First-principles data

| formula | space group | system | theory | remark | result | experiment |
|---|---|---|---|---|---|---|
| alpha-Zr | P63/mmc | (11-20) surface, 11.1 Å film | DFT (PBEsol) | - | surface energy 1.83 J/m² | Zr (α (hcp), P63/mmc): mean surface energy 1.9 J/m² |
| SbSe4V | - | two-dimensional structure | DFT (PBEsol) | - | density of states within about 0.4 eV of the Fermi level 0.529 states/eV per atom; spin polarisation near the Fermi level 19.72 %; largest spin moment on one atom 0.321 μB | - |
| trigonal CdTe2Zn | #156 | neutral Zn on the Te site (next to 1 Cd and 3 Zn), simulation box of 36 atoms | DFT (PBE) | doubtful | net spin moment of the cell 0.250 μB; largest spin moment on one atom 0.024 μB | - |
| SnGeSi10 | Cm | - | DFT (PBEsol) | - | shear modulus (Hill average) 52.37 GPa; Young's modulus (Hill average) 130.3 GPa; Poisson's ratio (Hill average) 0.244; Vickers hardness (empirical estimate) 7.908 GPa | - |
| monoclinic HfO2 (010) | - | 5.2 Å slab | AM05 | - | calculated band gap 2.37 eV | bulk HfO2 (P21/c): band gap 5.9 eV |
| orthorhombic Ni2Pt (001) | #71 | 11.6 Å slab | DFT (PBEsol) | - | mean distance to the nearest neighbour 2.501 Å; distance between the film's outermost nuclei 10.05 Å; shortest distance between two atoms 2.484 Å | - |
| MgCd4ZnSe6 | Pm | Cl substituting for Se (site 2 of 6), 1 in 12 | PBEsol+D3(BJ) | - | calculated widest gap near the Fermi level 0.978 eV; calculated gap between filled and empty levels 0.000 eV | - |
| orthorhombic CdMgSSe | #25 | Sb-for-Se substitution (site 1 of 3), 1 of 6 replaced | PBE+D3 | - | calculated widest gap near the Fermi level 0.723 eV; calculated gap between filled and empty levels 0.000 eV | - |
| trigonal C2Ge3Si3 (11-20) | #156 | 6.7 Å slab | DFT (PBE) | doubtful: it includes the strain energy of another functional's geometry | surface energy 0.45 J/m² | - |
| tetragonal GeS2 | #137 | - | PET-OMat-S+D3(BJ) (machine-learned potential) | - | volume 21.6 Å³ per atom | GeS2 (I-42d): volume 22.88 Å³/atom (diffraction) |
| cubic CsH6KRbSc | #216 | - | AM05 | - | mean electronic relative permittivity 3.190 | - |
| Bi2Sb2Se3Te3 | - | neutral Te vacancy (next to 3 Sb) in a sheet, simulation box of 20 atoms | HSE06@PBE | doubtful | electron affinity 4.56 eV | - |
| monoclinic GeNiRuSi | #4 | - | DFT (PBEsol) | - | lowest optical phonon at the zone centre (negative if imaginary) 113.4 cm⁻¹ | - |
| trigonal C4Hf2MoSi | #156 | Ta-for-Hf substitution (site 1 of 2), 1 of 8 replaced | PET-OMat-S (machine-learned potential) | - | substitution energy 0.46 eV | - |
| InGa2AsSb2 | I-4m2 | - | DFT (r2SCAN) | - | lattice constant a 4.314 Å; lattice constant c 18.49 Å | - |
| Cu | Fm-3m | (111) surface, 4.1 Å film | PW91 | doubtful: it includes the strain energy of another functional's geometry | surface energy 1.25 J/m² | Cu (Fm-3m): mean surface energy 1.65 J/m² (solid-vapor) |